Crystal & Space group & Case & Method & Remark & Cell volume per atom [Å³/atom] & experiment \\
\hline
SnAl₂SrO₆ & P4/mmm & - & PET-OMAD-S (machine-learned potential) & - & 10 & - \\
gamma′-trinickel aluminide & Pm3̄m & - & EAM (force field) & - & 12 & - \\
ordered LiCl₀.₅I₀.₅ & R3̄m & -2.4% biaxial strain in the (10-10) plane & LDA & - & 19 & - \\
Ba2SrTi3O9 & Pm & +0.8% biaxial strain in the (001) plane & PBE & - & 13 & - \\
Pt2CoNi2Al5 & C2/m & +1.6% uniaxial strain along [010] & PBEsol & - & 13 & - \\
simple cubic Se & Pm-3m & at 4 GPa & PBEsol & - & 21 & Se (P21/c) at ambient pressure: volume = 28.47 Å³/atom (173 K, diffraction) \\
Mn4Ni3Pd & Im-3m & at 8 GPa & CHGNet 0.3.0 (machine-learned potential) & - & 12 & - \\
ordered WS₀.₅Se₁.₅ & P3m1 & +0.75% uniaxial strain along [1-100] & rVV10 & - & 21 & - \\
Ge2CdZnO4 & Cm & - & PBE & - & 16 & - \\
Ge5Sn & I-4m2 & - & PBE & - & 26 & - \\
ordered Hf₀.₇₅Zr₀.₂₅S₁.₅Se₀.₅ & Cm & -1.2% biaxial strain in the (100) plane & PBE+D3(BJ) & - & 22 & - \\
Sn2CdSeTe2 & P3m1 & - & PBEsol & - & 28 & - \\
ordered AlSb₀.₂₅P₀.₇₅ & P4̄3m & -1% uniaxial strain along [001] & AM05 & - & 22 & - \\
PtHfSi₂ & Pmn2₁ & - & PET-OMAD-S (machine-learned potential) & - & 15 & - \\
TiTa2NbC4 & C2/m & +1% uniaxial strain along [100] & PET-MAD-S 1.6 (machine-learned potential) & - & 11 & - \\
ordered Ge₀.₆₂₅Si₀.₃₇₅ & P3m1 & +3% biaxial strain in the (0001) plane & Tersoff (force field) & - & 23 & - \\
ordered CsI₀.₅Br₀.₅ & R3̄m & - & r2SCAN & - & 54 & - \\
yttrium orthoborate & Pnma & at 3 GPa & LDA+U & - & 10 & YBO3 (Cmcm) at ambient pressure: volume = 10.89 Å³/atom (diffraction) \\
β-nickel monoaluminide & - & - & revPBE & - & 12 & volume = 11.96 Å³/atom (diffraction) \\
GeSn2N4 & I-42d & at 4 GPa & LDA & - & 12 & - \\
Zn₃Ag & P6̄m2 & +1.2% biaxial strain in the (0001) plane & PET-OMAD-S (machine-learned potential) & - & 15 & - \\
cubic barium zirconium oxide & Pm3̄m & -1.2% biaxial strain in the (110) plane & PBE & - & 15 & unstrained BaZrO3 (Pm-3m): volume = 14.73 Å³/atom (diffraction) \\
PbLi₃ & Fm3̄m & - & PBE & - & 19 & volume = 18.69 Å³/atom (diffraction) \\
CSi2 & P3m1 & - & PBE & - & 13 & - \\
ordered W₀.₂₅Mo₀.₇₅N & P3̄m1 & -1% uniaxial strain along [1-100] & LDA & - & 10 & - \\
ordered Si₀.₅Ge₀.₅ & R3̄m & - & PBE & - & 22 & - \\
ordered In₀.₄Ga₀.₂Al₀.₄P & Cm & +2.25% biaxial strain in the (100) plane & GFN1-xTB (tight binding) & - & 24 & - \\
yttrium monoaluminate & R32 & -1.2% uniaxial strain along [1-100] & MACE-MPA-0 (machine-learned potential) & - & 12 & unstrained YAlO3 (P63/mmc): volume = 12.34 Å³/atom (diffraction) \\
Mo5Ag & P2/m & +1% uniaxial strain along [001] & EAM (force field) & - & 16 & - \\
PdPt₃Si₄ & Pm & +3.6% biaxial strain in the (100) plane & PBE & - & 16 & - \\
Fe₂CsSiAs & I4mm & +1.5% biaxial strain in the (001) plane & PET-OMat-S (machine-learned potential) & doubtful: it relaxed to a cell whose proportions differ from the given one's by over 8% & 23 & - \\
PtSSe & P3m1 & - & PBE+D3(BJ) & - & 18 & - \\